DFT results

In the lab, unstrained Ca3SiO (Imma) shows a band gap of 0.87 eV (powder, diffuse reflectance). At the HSE06 hybrid DFT level, Ca3SiO (#74) (+1% uniaxial strain along [010], other dimensions held) shows a calculated minimum direct band gap of 0.589 eV, an energy difference ΔE with respect to the unstrained lattice of 0.740 meV atom⁻¹ and a uniaxial stress (tension positive) of 1.262 GPa.

At the MACE-MPA-0 (machine-learned potential) level, TiNb6Ga (#38) shows an E_f of -0.11 eV per atom.

According to TASK, Cd2HfZrN4 (P2/m) (on the lattice of Mg2HfZrN4) (remark: doubtful) has an electron effective mass of 0.93 m_e.

According to HSE03, WRe4Al (#216) has a νH of 0.479, an aggregate compressional wave velocity VP of 4.358 km/s, a polycrystalline shear wave velocity of 0.883 km/s and a Debye temperature (elastic) of 120.2 K.

At the GGA-PBEsol level, Ta2NbRe4 (C2/m) shows a volume per atom of 15.7 A^3/atom.

At the HSE06 hybrid DFT level, AgAuGa2S4 (P2221) shows a calculated energy band gap of 1.55 eV.

At the r2SCAN meta-GGA level, Hf3Zr2In3 (#71) (on the lattice of Hf3Ti2In3) shows a Debye temperature (elastic) of 277.5 K.

According to r2SCAN+D3(BJ), RnF3 (#14) (on the lattice of XeF3) has a calculated minimum direct band gap of 3.209 eV.

According to PBEsol+D3(BJ), C8H10P2 (#14) (remark: doubtful) has a direction-averaged hole mass mh (harmonic mean) of 3.704 m_e.

According to GLLB-SC, V2MoO8 (#35) has an electron effective mass of 1.13 m_e.

According to r2SCAN meta-GGA, A15 Ti3Ir (#223) (+2.25% uniaxial strain along [110]) has a density of 8.897 g/cm^3, a nearest-neighbor distance averaged over all atoms of 2.542 angstrom, a minimum distance from Ir to its nearest neighbors of 2.648 angstrom, a maximum first-shell bond length around iridium of 2.917 angstrom and a ⟨ε⊥⟩ of -0.823 %.

According to AM05, TiGeO4 (#119) has a bulk modulus K of 194 GPa.

As measured, LaFeO3 (orthorhombic perovskite, Pnma) has an ordered moment of 3.9 μB (for Fe). At the DFT-LDA level, lanthanum orthoferrite (#167) (spins up-down-up-down) (remark: doubtful) shows a highest spin moment of any atom of 3.317 μB and an energy relative to the FM-initialized state of 322.6 meV per Fe atom.

At the r2SCAN meta-GGA level, K2Al2Se3S (Pm) shows a strong-absorption onset (α = 10 μm⁻¹) of 4.380 eV, a reflectivity at 589 nm of 11.72 %, an index of refraction n for 589 nm light of 2.041, an extinction coefficient at 589 nm of 0.000, an index of refraction n for 193 nm light of 2.611 and an extinction coefficient at 193 nm of 1.416.

According to MACE-MPA-0 (machine-learned potential), UAu2B2C (#139) has a volume per atom of 13.5 A^3/atom.

According to MS0, LiNi5 (#155) has a near-Fermi-level density of states (DOS, window half-width ≈ 0.2 eV) of 0.634 states/eV per atom, a spin polarization ratio near the Fermi energy of -52.85 % and a highest spin moment of any atom of 0.798 μB.

In experiments on InBi (P4/nmm), the volume is 29.88 Å³/atom (diffraction). According to r2SCAN meta-GGA, indium monobismuthide (#187) has a volume per atom of 29.8 A^3/atom.

At the HSE06 hybrid DFT level, BaAg2SiS3Se (#4) shows a density of 4.793 g/cm^3, a nearest-neighbor distance averaged over all atoms of 2.403 angstrom, an a of 6.846 angstrom, a length of lattice vector b of 6.837 angstrom, a lattice parameter c of 8.236 angstrom and an interaxial angle β in the conventional cell of 90.53 °.

According to MACE-MPA-0 (machine-learned potential), KAuPSe3 (C2/m) (-1.2% uniaxial strain along [100]) has an energy difference ΔE with respect to the unstrained lattice of 0.252 meV atom⁻¹ and a uniaxial stress (tension positive) of -0.240 GPa.

At the rev-vdW-DF2 level, CdGeI4 (#12) (at 6 GPa) shows a volume per atom of 29.8 A^3/atom.

According to rev-vdW-DF2, C3ClN (#11) (at 3 GPa) has a direction-averaged hole mass mh (harmonic mean) of 1.075 m_e.

At the vdW-DF2 level, stannite Cu2CdSnTe4 (+2% uniaxial strain along [110]) shows a volume per atom of 34.7 A^3/atom.

At the mBEEF level, Ti3SiC4 (#187) shows a calculated energy band gap of 0.00 eV.

According to GGA-PBEsol, Sc3TiPd4 (#139) (+2% biaxial strain in the (001) plane) has a near-Fermi-level density of states (DOS, window half-width ≈ 0.2 eV) of 0.973 states/eV per atom, an energy difference ΔE with respect to the unstrained lattice of 4.972 meV atom⁻¹ and an average in-plane stress (tensile positive) of 2.514 GPa.

At the HSE06 hybrid DFT level, Sr2Cu2SnGe3 (#38) shows a near-Fermi-level density of states (DOS, window half-width ≈ 0.2 eV) of 0.282 states/eV per atom.

According to GGA-PBEsol, HfZr2TiN2 (Amm2) has an E_f of -1.40 eV per atom.

At the DFT-LDA level, Si7C (#6) (+3% biaxial strain in the (100) plane, other dimensions held) shows a calculated energy band gap of 0.00 eV.

According to HSE06 hybrid DFT, Hf5Cd4Al (#123) (+1% biaxial strain in the (001) plane) has a calculated energy band gap of 0.00 eV.

According to HSE06 hybrid DFT, Cu3AgTiTe4 (#23) has a calculated minimum direct band gap of 1.841 eV.

At the r2SCAN meta-GGA level, half-Heusler TiNiGe (#216) (+2.4% uniaxial strain along [111], other dimensions held) shows a direction-averaged hole mass mh (harmonic mean) of 0.792 m_e, an energy difference ΔE with respect to the unstrained lattice of 7.559 meV atom⁻¹ and a uniaxial stress (tension positive) of 6.665 GPa.

According to TM, NbNi2Si2 (#139) has a near-Fermi-level density of states (DOS, window half-width ≈ 0.2 eV) of 0.575 states/eV per atom.

At the WC level, Pd12InSn2 (#87) (on the lattice of Ag12InSn2) shows a near-Fermi-level density of states (DOS, window half-width ≈ 0.4 eV) of 0.765 states/eV per atom.